Calculated properties

At the HSE06@PBE level, Cs2SeBr6 [Fm-3m] shows a calculated smallest direct gap of 2.907 eV.
According to PBE+D3(BJ), rhombohedral PbZnSe2 [R3m, #160] has a calculated smallest direct gap of 0.745 eV.
According to HSE06@PBE, a sheet of trigonal SnPt2S6 [P-31m, #162] (1 monolayer) has a calculated smallest direct gap of 2.916 eV.
According to hybrid DFT (HSE06), the (11-20) surface of InGaSb2 [P3m1] (8.9 Å film) has a calculated smallest direct gap of 1.745 eV. Experimentally, bulk Ga0.5In0.5Sb (alloy, F-43m) has a band gap of 0.43 eV.
According to HSE06@PBE, the 2H-Si0.5Ge0.5 (10-10) surface (10.1 Å layer with hydrogen surface passivation) (remark: doubtful: differences from other cells or methods may come from unequal k-meshes, smearings or other settings) has a calculated smallest direct gap of 1.469 eV.
According to hybrid DFT (HSE06), a sheet of hexagonal MoSeTe [P63mc, #186] (number of layers: 2) has a calculated smallest direct gap of 1.301 eV.
At the hybrid DFT (HSE06) level, InGa2ScN4 [P3m1] shows a calculated smallest direct gap of 2.267 eV.
At the hybrid DFT (HSE06) level, a sheet of monoclinic ordered Sb2Se1.5S1.5 [P2/m, #10] (1 monolayer) shows a calculated smallest direct gap of 1.270 eV. Experiment gives Sb2Se1.5S1.5 (alloy, Pnma) a band gap of 1.33 eV (nanostructure, optical absorption).
According to hybrid DFT (HSE06), a (100) film of LaZnSbO (about 8 Å thick (on the ordered crystal's own axes), with P for the outermost Sb) has a calculated smallest direct gap of 1.407 eV.
At the DFT-LDA level, alpha-GeSe [Pnma, #62] shows a calculated smallest direct gap of 0.889 eV. Experiment gives GeSe (Pnma) a smallest direct gap of 1.21 eV (orthorhombic layered, 300 K, photoreflectance).
At the HSE06@PBE level, the zinc blende AlSb (110) surface (6.6 Å thick layer) shows a calculated smallest direct gap of 1.077 eV. Experimentally, bulk AlSb (F-43m) has a smallest direct gap of 2.22 eV.
According to HSE06@PBE, monoclinic BiSb3Se3Te3 [Pm, #6] (remark: doubtful: the gap is so narrow that the bands may be crossed or inverted) has a calculated smallest direct gap of 0.135 eV.
At the DFT (PBE) level, the (010) surface of Al2GeSiO7 [Cm] (7.9 Å film) shows a calculated smallest direct gap of 2.883 eV.
According to DFT (PBEsol), the rhombohedral PbSiC2 (11-20) surface [R3m, #160] (6.8 Å thick layer) (remark: doubtful: the gap is so narrow that the bands may be crossed or inverted) has a calculated smallest direct gap of 0.132 eV.
According to HSE06@PBE, the (110) surface of orthorhombic tridymite (SiO2) [C2221] (4.4 Å film) has a calculated smallest direct gap of 7.240 eV. As measured, bulk SiO2 (P42/mnm) has an optical gap of 8.75 eV (single crystal, 290 K, optical absorption threshold).
At the HSE06@PBE level, ZrSnN2Cl2 [C2/m] shows a calculated smallest direct gap of 2.834 eV.
At the hybrid DFT (HSE06) level, the marcasite FeS2 (010) surface (8.1 Å thick layer) (remark: doubtful) shows a calculated smallest direct gap of 1.716 eV.
At the HSE06@PBE level, monoclinic MgSn2O3 [P21/m, #11] shows a calculated smallest direct gap of 1.922 eV.
According to r2SCAN+SOC, a sheet of rhombohedral ordered In0.5Ga0.5Se [R3m, #160] (number of layers: 2) has a calculated smallest direct gap of 1.440 eV.
At the r2SCAN+D3(BJ) level, zinc blende SiC shows a calculated smallest direct gap of 5.079 eV. Measurements on it find a smallest direct gap of 5.8 eV (3C, X5v-X1c critical point transition, assigned with band calculation, reflectivity).
At the HSEsol level, hexagonal WSeTe [P63mc, #186] shows a calculated smallest direct gap of 1.921 eV.
At the hybrid DFT (HSE06) level, rock salt KCl [Fm-3m, #225] shows a calculated smallest direct gap of 6.417 eV. In experiments on it, the band gap is 8.7 eV.
According to HSEsol, the rock salt YbS (001) surface (11.3 Å thick layer) (remark: 4f levels left out) has a calculated smallest direct gap of 2.883 eV.
According to HSEsol, iridarsenite (IrAs2) [P21/c, #14] has a calculated smallest direct gap of 1.600 eV.